First-principles data

| crystal | space group | case | experimental value | functional | remark | result |
|---|---|---|---|---|---|---|
| O3-NaRhO2 | - | biaxially strained by +1.5% in the (0001) plane | unstrained NaRhO2 (R-3m): volume 10.75 Å³/atom (diffraction) | PBE | - | volume 11.4 Å³ per atom |
| ordered AgCoAl0.5Ga0.5O3 | Pmm2, orthorhombic | ISPIN = 1 | - | PBE | - | volume 11.4 Å³ per atom |
| GaAl2Sb2As | P3m1 | +2% biaxial strain in the (10-10) plane | - | PET-OMAD-S (machine-learned potential) | - | lowest optical phonon at the zone centre (negative if imaginary) 44.40 cm⁻¹ |
| WMoSe4 | - | sheet | - | LDA | - | ionization energy 5.47 eV |
| SrRuS3 | Imma | - | - | r²SCAN | doubtful: it includes the strain energy of another functional's geometry | formation energy -0.98 eV per atom |
| LaTe3 | - | nanosheet | - | PET-OMat-S (machine-learned potential) | doubtful: it relaxed to a cell whose proportions differ from the given one's by over 8%; without LO-TO splitting | highest zone-center phonon 150 cm⁻¹ |
| Cs2NaAuCl6 | I4/mmm | +2.4% biaxial strain in the (110) plane, other dimensions held | - | PBE | - | hole mass (harmonic mean over directions) 2.627 m_e; energy relative to the unstrained cell 1.808 meV/atom; mean in-plane stress, positive in tension 0.541 GPa |
| δ-WN | P-6m2, hexagonal | +1.5% [11-20] uniaxial strain | - | PBE | - | mean transverse strain -0.359 % |